Computed values

In3I2Br (space group Cmcm) by DFT-r2SCAN → V/N 36 Å³/atom
MgAl<sub>6</sub>C<sub>3</sub>O<sub>4</sub> (space group #146) by DFT-r2SCAN → V/N 11 Å³/atom
strontium tin sulfide (SrSn<sub>3</sub>S<sub>4</sub>) (space group #4) by r2SCAN+rVV10 → V/N 25 Å³/atom
actinium iridium boride (AcIr<sub>3</sub>B<sub>2</sub>) (space group #12) by DFT-r2SCAN → V/N 16 Å³/atom
Co<sub>2</sub>PtCu intermetallic (space group #166) by DFT-r2SCAN → V/N 12 Å³/atom
lanthanum yttrium actinium oxide (LaYAc<sub>2</sub>O<sub>6</sub>) (space group #14) by DFT-r2SCAN → V/N 17 Å³/atom
KBiF4 (space group #141) by DFT-r2SCAN → V/N 16 Å³/atom
LiIr3 (space group P-6m2) by DFT-PBE → V/N 14 Å³/atom [experimental value: LiIr3 (Imm2): volume 13.57 Å³/atom (diffraction)]
Th<sub>3</sub>BS (space group #156) by r2SCAN+rVV10 → V/N 26 Å³/atom
NiBe<sub>3</sub>Al<sub>2</sub> intermetallic (space group #166) by DFT-r2SCAN → V/N 10 Å³/atom
TiS2 (space group P-3m1) by DFT-PBE → V/N 22 Å³/atom [experimental value: volume 18.96 Å³/atom (diffraction)]
B4O5Cl2 (space group C2) by r2SCAN+rVV10 → V/N 17 Å³/atom
PbNbSe2 (space group P-6m2) by r2SCANh → V/N 24 Å³/atom
chromium molybdenum oxide (CrMoO<sub>6</sub>) (space group #6) by r2SCAN+U → V/N 15 Å³/atom
lanthanum samarium bismuth oxide (LaSm<sub>3</sub>Bi<sub>8</sub>O<sub>18</sub>) (space group #1) by DFT-r2SCAN → V/N 16 Å³/atom
Ta<sub>3</sub>N<sub>4</sub>H (space group #166) by r2SCAN+rVV10 → V/N 10 Å³/atom